At the PBEsol level, CaSiO$_2$S [P4mm, #99] (remark: doubtful) shows a hole effective mass (harmonic mean over directions) of 1.279 m₀.
At the optB86b-vdW level, AgAl2B6 [P6/mmm] shows a formation energy of 0.19 eV per atom.
At the r2SCAN+D3(BJ) level, PtPdSe$_4$ [P-1, #2] shows a density of states within about 0.4 eV of the Fermi energy of 0.307 states/eV per atom.
At the SCAN level, Au2Cu [I4/mcm] (remark: doubtful: it includes the strain energy of another functional's geometry) shows a formation energy of 0.02 eV per atom.
According to SG4, Ta$_3$Ga [Pm-3n, #223] has a formation energy of -0.11 eV per atom.
According to MACE-MPA-0 (machine-learned potential), ordered Mg$_{0.2}$Cd$_{0.4}$Hg$_{0.4}$Se [I-4m2, #119] (-1.2% uniaxial strain parallel to [110]) has a volume of 29.9 Å³ per atom.
At the PBEsol level, Pt3SiGe [Cmcm] shows a bulk modulus of 206 GPa.
According to MACE-MPA-0 (machine-learned potential), ZrVRu$_2$ [P4/mmm, #123] has a Hill shear modulus of 71.82 GPa, an E$_{VRH}$ of 192.2 GPa, an elastic stiffness c11 of 292.7 GPa, an elastic stiffness c12 of 164.4 GPa, an elastic stiffness c13 of 152.2 GPa and an elastic stiffness c33 of 262.3 GPa.
Experiment gives AuCu (P4/mmm) a volume of 14.39 Å³/atom (diffraction). At the PET-OMat-S (machine-learned potential) level, AuCu [Pm-3m, #221] shows a volume of 14.9 Å³ per atom.
According to r2SCAN, ordered InP$_{0.25}$Sb$_{0.75}$ [R3m, #160] ((0001) plane strained biaxially by -4.5%, remaining dimensions unchanged) has a lowest optical phonon frequency at Γ (imaginary shown as negative) of 24.13 cm^-1.
At the HISS level, LuAsS$_2$ [Cm, #8] shows a calculated direct band gap of 2.206 eV.
At the mBEEF level, Sc$_3$Ag$_2$ [P-3m1, #164] shows a volume of 22.7 Å³ per atom.
According to HISS, Ge2N2O [Cmc21] (+2% uniaxial strain along [010]) has a calculated bandgap of 5.39 eV.
According to r2SCAN, NbFeP [F-43m, #216] has a hole effective mass (harmonic mean over directions) of 0.869 m₀.
Experimentally, K2PdCl4 (P4/mmm) has an optical gap of 1.83 eV (single crystal, 8 K, optical absorption). At the HSE06 level, K2PdCl4 [P4/mmm] shows a calculated bandgap of 3.19 eV.
At the r2SCAN level, HfRu2In [P4/mmm] shows a phonon-limited in-plane resistivity ρ$_{ab}$ at room temperature of 13.30 μΩ·cm, a phonon-limited resistivity along the c axis at room temperature of 8.293 μΩ·cm, an electron-phonon coupling strength λ of 0.214 and an electron mean free path (EMFP) at room temperature of 12.30 nm.
According to MACE-MPA-0 (machine-learned potential), TaMoCN [Imm2, #44] has a formation energy of -0.49 eV per atom.
At the SevenNet-0 (machine-learned potential) level, LuCo$_4$Ga [F-43m, #216] shows a lowest optical phonon frequency at Γ (imaginary shown as negative) of 98.60 cm^-1.
At the r2SCAN+D3(BJ) level, antimonselite (diantimony triselenide) ((010) plane strained biaxially by -3%, remaining dimensions unchanged) shows a lowest optical phonon frequency at Γ (imaginary shown as negative) of 22.28 cm^-1.
According to r2SCAN+rVV10, Sr3Ca3GeS8 [R-3m] has an electron effective mass m* of 0.35 m₀.
At the PBEsol level, ordered In$_{0.25}$Al$_{0.75}$Sb [I-42m, #121] (biaxially strained by -1% in the (100) plane) shows a lowest optical phonon frequency at Γ (imaginary shown as negative) of 50.37 cm^-1.
At the HSE06 level, Zr6WPt [I4/mmm] (-2.4% uniaxial strain along [110], other dimensions held) shows a calculated bandgap of 0.00 eV.
At the MACE-MPA-0 (machine-learned potential) level, ordered Sr$_{0.5}$Ca$_{0.5}$ZnSi [P-3m1, #164] shows a volume of 22.6 Å³ per atom.
According to PBEsol, LuTiAl$_6$ [P-6m2, #187] has a bulk modulus of 95 GPa.